GdAg$_7$HgSn$_3$Te$_4$Se$_8$ [P1, triclinic] by r2SCAN+rVV10 → density 6.30 g/cm³, energy above competing phases 90 meV/atom, cohesive energy 3.24 eV/atom
TaMnSi [Pnma, orthorhombic], elements: metals by r2SCAN → energy of the cheapest swap of two unlike atoms 2.28 eV
rock-salt lead sulphide by HSE06 → computed least direct gap 0.86 eV; vs measured: smallest direct gap 0.41 eV (rocksalt, 300 K)
AgAlSiTe$_4$ [I$\bar{4}$, tetragonal] by r2SCAN+rVV10 → volume 31.2 Å³ per atom
HfMoN [P4/nmm, tetragonal] by r2SCAN → magnetic moment 0.00 μB per atom
Y$_5$Zr$_2$BCl$_{12}$ [P$\bar{1}$, triclinic] by r2SCAN+rVV10 → magnetic moment 0.00 μB per atom
copper aluminum sulfide [Pna2$_1$, orthorhombic] by r2SCAN+rVV10 → volume 18.2 Å³ per atom; vs measured: CuAlS2 (I-42d): volume 18.57 Å³/atom (diffraction)
NiIrGe2 [P21/c], (012) surface by RPBE → adsorption energy of H by RPBE -0.30 eV